DFT-r2SCAN gives Mn4Fe8Ge3Si (C2/m) a volume of 12 Å3/atom.

DFT-r2SCAN predicts that Mn11Pd21 (P4/mmm) has a volume of 15 Å3/atom.

DFT-r2SCAN gives CaPdIn4 (Cmcm) a volume of 24 Å3/atom.

r2SCAN+rVV10 predicts that GaSiS3 (P-31m) has a volume of 20 Å3/atom.

DFT-r2SCAN gives AgCd2AlO4 (I-42m) a volume of 14 Å3/atom.

DFT-r2SCAN gives Ac3Pt8Au (R3m) a volume of 20 Å3/atom.

DFT-HSE06 predicts that Nd2MnGaO6 (P21/c) has a volume of 12 Å3/atom.

r2SCAN+rVV10 predicts that Pb15IrTe24 (P1) has a volume of 33 Å3/atom.

DFT-r2SCAN predicts that AgInSe2 (R-3m) has a volume of 23 Å3/atom. In the lab, AgInSe2 (I-42d) shows a volume of 27.27 Å³/atom (diffraction).

r2SCAN+rVV10 predicts that Cu2SiSe2S (Cmc21) has a volume of 19 Å3/atom.

DFT-HSE06 predicts that CuIn3Se5 (C2221) has a volume of 28 Å3/atom.

DFT-r2SCAN gives FeSi31B16P16 (C2) a volume of 15 Å3/atom.

DFT-r2SCAN gives KCa(CO3)F (P-6m2) a volume of 14 Å3/atom. In the lab, it shows a volume of 14.34 Å³/atom (295 K, diffraction).

DFT-HSE06 predicts that MgZrO3 (R-3) has a volume of 12 Å3/atom.

r2SCAN+rVV10 predicts that K2Mg3SiP4 (C222) has a volume of 24 Å3/atom.

DFT-r2SCAN predicts that CaPt4Ga2 (I4/mmm) has a volume of 17 Å3/atom.